tetragonal BaO<sub>2</sub>
functional: r2SCAN meta-GGA
average volume per atom: 16.6 Å3/atom
experiment: volume = 16.33 Å³/atom (diffraction)